Simulation summary

formula & symmetry & system & method & result & observed \\
\hline
Fe$_3$In$_2$ & R$\bar{3}$m & - & r²SCAN & mean density of states in a window of roughly ±0.2 eV centred on E$_F$ 0.781 states/eV per atom; spin polarization near the Fermi level -55.91 %; maximum spin magnetic moment on a single atom 2.499 μ_B & - \\
K3NaS2O8 & P-3m1 & +2.4% biaxial strain in the (10-10) plane, other dimensions held & PBEsol & strain energy 3.020 meV/atom; average of the two in-plane principal stresses (tension taken as positive) 1.700 GPa & - \\
Ba$_3$Sn$_2$ & P4$_3$2$_1$2 & - & PBE+D3(BJ) & average electron effective mass 0.74 m_e & - \\
HfSnTe4 & P-3m1 & - & optB88-vdW & mean density of states in a window of roughly ±0.2 eV centred on E$_F$ 0.351 states/eV per atom & - \\
ZrTiSiGe & Pmmm & - & r²SCAN & cell parameter a 3.792 Å; lattice parameter b 3.803 Å; c-axis length 4.749 Å; density ρ 5.815 g/cm³; average nearest-neighbor distance 2.685 Å; distance from titanium to the closest atom in its first coordination shell 2.685 Å & - \\
LaGdCu$_2$O$_4$ & C2/m & - & SevenNet-0 (machine-learned potential) & atomic volume 17.3 A^3/atom & - \\
TiMoN$_2$ & P$\bar{6}$ & +1.5% equibiaxial strain in (0001) & PET-OMat-S (machine-learned potential) & atomic volume 10.8 A^3/atom & - \\
WMoS$_2$Se$_2$ & P3m1 & - & GFN1-xTB (tight binding) & calculated band-gap energy 1.07 eV & WMoS2Se2 (alloy, P63/mmc): optical gap 1.74 eV (nanostructure, UV-Vis absorbance) \\
Sr2HfZrO6 & I4/m & - & LDA & E$_f$ -3.86 eV/atom & - \\
Sn3SSe2 & P-3m1 & at 3 GPa & PBE & atomic volume 25.4 A^3/atom & - \\
ordered Cd$_{0.25}$Zn$_{0.75}$Se & P3m1 & - & r²SCAN & calculated minimum direct band gap 1.414 eV & Cd0.25Zn0.75Se (alloy, F-43m): band gap 2.46 eV (film, 15 K, photoluminescence) \\
GeSn3Zn2O6 & P4mm & - & r2SCAN+rVV10 & density ρ 5.549 g/cm³; average nearest-neighbor distance 2.090 Å; cell parameter a 3.817 Å; c-axis length 13.47 Å; mean bond length between the Ge site and its 4 nearest neighbours 2.122 Å & - \\
tantalum pentoxide & I4/mmm & - & r²SCAN & E$_f$ -2.91 eV/atom & Ta2O5 (phase not stated): formation enthalpy -2062 kJ/mol \\
ScLuO3 & P3m1 & - & PBE & minimum optical phonon frequency ω$_{min}$ at the Γ point (imaginary modes negative) 141.5 cm-1; average ε$_∞$ 4.697 & - \\
aktashite (Cu$_6$Hg$_3$As$_4$S$_{12}$) & - & +3% [0001] uniaxial strain, lateral dimensions fixed & PBEsol & calculated band-gap energy 0.24 eV & - \\
A15 V3Si & Pm-3n & +0.5% biaxial strain in the (001) plane & SevenNet-0 (machine-learned potential) & strain energy 0.519 meV/atom; average of the two in-plane principal stresses (tension taken as positive) 1.264 GPa & - \\